First-principles data

ZnPbBe₂Te₄ (P3m1, no. 156); DFT-PBEsol (remark: doubtful); ⟨ε∞⟩: 10.05; orientationally averaged refractive index in the long-wavelength limit: 3.170
W₂TaTiSi₂ (Fmm2, no. 42); DFT-PBEsol; K0: 240 GPa
CTi₂ (P3̄m1, no. 164); DFT-PBEsol; electrical resistivity at 300 K: 21.6 μΩ-cm
In5Al3N4Sb4 (R3m); DFT-r2SCAN; ρ: 5.792 g cm⁻³; mean NN distance: 2.328 angstrom; unit-cell edge length a: 3.484 angstrom; lattice constant c: 98.03 angstrom; mean bond length between the N site and its 4 nearest neighbours: 2.108 angstrom
Hg₄MgSSe₄ (R3m, no. 160); PET-OMAD-S (machine-learned potential); lowest zone-center optical phonon frequency (negative if imaginary): 15.69 cm^-1
Ru2Pt3 (R-3m); DFT-PBEsol; enthalpy of formation: -0.01 eV/atom
SiN₂ (Pa3̄, no. 205); DFT-HSE06; calculated band gap: 6.75 eV
GaBiO₃ (Cm, no. 8), under 9 GPa pressure; DFT (LDA) (remark: doubtful); cell volume per atom: 11.6 Å³/atom
MoIr3 (P63/mmc), +1.5% biaxial strain in the (0001) plane; r2SCAN-L; cell volume per atom: 15.0 Å³/atom [experiment: unstrained MoIr3 (P63/mmc): volume = 14.29 Å³/atom (diffraction)]
PdZnSrGe₂ (I4̄m2, no. 119); PET-MAD-S 1.6 (machine-learned potential); cell volume per atom: 19.7 Å³/atom
cubic BAs (F-43m), +2% uniaxial strain along [001], other dimensions held; DFT-r2SCAN; strain energy per atom: 4.805 meV/atom; uniaxial tensile stress (negative in compression): 5.663 GPa
TaIrGa5 (P4/mmm); DFT-PBEsol (remark: without LO-TO splitting); highest Γ-point phonon frequency: 249 cm^-1